First-principles data

Experiment gives AlAgO2 (P63/mmc) at ambient pressure a volume of 11.09 Å³/atom (diffraction).
Task: estimate the PET-OMat-S (machine-learned potential) result for delafossite AlAgO₂ (space group R3̄m) (external pressure of 1.5 GPa).
Answer: volume per atom 11.2 Å³/atom

Q: What does DFT-PBEsol give for MoGeO₂ (space group R3̄m) (-2% [112̄0] uniaxial strain)?
A: The volume per atom is 11.6 Å³/atom.

Q: What does PET-MAD-S 1.6 (machine-learned potential) give for Ti4Si3C (space group Pm-3m)?
A: The volume per atom is 14.7 Å³/atom.

Q: What does HSE03 give for Ge₃Si₃C₂ (space group R3m)?
A: The volume per atom is 15.9 Å³/atom.

In the lab, unstrained Li3N (P6/mmm) shows a volume of 11.36 Å³/atom (diffraction).
Task: estimate the DFT (LDA) result for Li3N (space group Pm-3m) (+3% uniaxial strain along [001]).
Answer: volume per atom 14.7 Å³/atom

Q: What does rMS-RPBEl give for Al₂NP (space group Pmn2₁) (under biaxial strain of -1.5% in the (001) plane)?
A: The volume per atom is 14.6 Å³/atom.

Q: What does DFT (LDA) give for Ti2In (space group P63/mmc)?
A: The volume per atom is 17.5 Å³/atom.

Task: estimate the PET-MAD-S 1.6 (machine-learned potential) result for Al₂PAs (space group P3m1) (external pressure of 0.5 GPa).
Answer: volume per atom 21.6 Å³/atom

Q: What does DFT (r2SCAN) give for Zn₄MgSeTe₄ (space group Imm2) (-1.2% [001] uniaxial strain)?
A: The volume per atom is 28.2 Å³/atom.

Task: estimate the MACE-MPA-0 (machine-learned potential) result for Sc2Si2S7 (space group C2/m).
Answer: volume per atom 22.8 Å³/atom

Q: What does DFT (r2SCAN) give for infinite-layer CuSrO₂ (+2.4% [110] uniaxial strain)?
A: The volume per atom is 13.3 Å³/atom.

Task: estimate the DFT (r2SCAN) result for Cd₂SnSSe₂ (space group P3m1).
Answer: volume per atom 23.5 Å³/atom

Task: estimate the GFN1-xTB (tight binding) result for AlGa₂As₃ (space group I4̄m2).
Answer: volume per atom 23.2 Å³/atom

Q: What does SevenNet-l3i5 (machine-learned potential) give for RbKZnO2 (space group I4mm)?
A: The volume per atom is 22.9 Å³/atom.

Q: What does DFT-PBEsol give for AgZn₃ (space group P6̄m2)?
A: The volume per atom is 14.7 Å³/atom.

Q: What does hybrid DFT (HSE06) give for Ga₂Au₂MgSr (space group P3̄m1)?
A: The volume per atom is 21.7 Å³/atom.